At the DFT (r2SCAN) level, the (100) surface of RbNdTa2O7 (P4/mmm) (ending in Ta2O5 over RbNdO2, from the bulk band edges) (remark: 4f levels left out) shows an ionization energy of 6.1 eV.
According to DFT (r2SCAN), calcium metastannate (10-14) (R-3) (O termination above 2 O, from the bulk band edges) has an ionization energy of 7.1 eV. When CaSnO3 (Pnma) is measured, the ionisation energy is 8.207 eV (film, 17 nm, in situ UPS).
At the hybrid DFT (HSE06) level, MoTaBa<sub>2</sub>O<sub>6</sub> (100) (Fm-3m) (TaMoO<sub>4</sub> termination above Ba<sub>2</sub>O<sub>2</sub>, from the bulk band edges) shows an ionization energy of 4.2 eV.
According to hybrid DFT (HSE06), Zn<sub>4</sub>CdTe<sub>4</sub>Se (152) (Imm2) (CdSe termination above Zn<sub>4</sub>Te<sub>4</sub>, from the bulk band edges) has an ionization energy of 5.7 eV.
According to DFT (r2SCAN), strontium nitride bromide (10-11) (R-3m) (half a layer of Br termination above Sr, from the bulk band edges) has an ionization energy of 3.5 eV.
According to r2SCAN+U, the (11-20) surface of La2MgVO6 (R-3) (ending in O over O and O, from the bulk band edges) has an ionization energy of 5.0 eV.
According to hybrid DFT (HSE06), ZnKSb (10-10) (P6<sub>3</sub>/mmc) (Zn (out of ZnSb) termination above Sb (out of ZnSb) and 2 K, from the bulk band edges) has an ionization energy of 3.0 eV.
According to hybrid DFT (HSE06), a (110)-oriented surface of mitscherlichite (K<sub>2</sub>CuCl<sub>4</sub>·2H<sub>2</sub>O) (half a layer of K termination above Cl, from the bulk band edges) has an ionization energy of 6.7 eV.